Calculated properties

Cs2Te2S (space group Pnma, No. 62) / r2SCAN+rVV10 / volume 39.1 Å³ per atom
MoO3 (molybdenum trioxide) (space group Pmc21, No. 26) / r2SCAN / volume 13.7 Å³ per atom [measured: MoO3 (Pnma): volume = 12.68 Å³/atom (293 K, diffraction)]